α-Na2Ti3Cl8: calculated and measured properties

Lattice constant a. Measurements give 7.433 Å (diffraction). Calculations give 7.287 Å with PBE.

Lattice constant c. Experiment gives 19.721 Å (diffraction). Calculations give 20.2 Å with PBE.

Volume. Measurements give 24.20 Å³/atom (diffraction). Calculations give 24.52 Å³/atom with r2SCAN+U, 24.02 Å³/atom with r2SCANh, 23.8 Å³/atom with SevenNet-0 (machine-learned potential), 23.77 Å³/atom with r2SCAN, 23.84 Å³/atom with r2SCAN+U+rVV10 and 23.53 Å³/atom with PBE.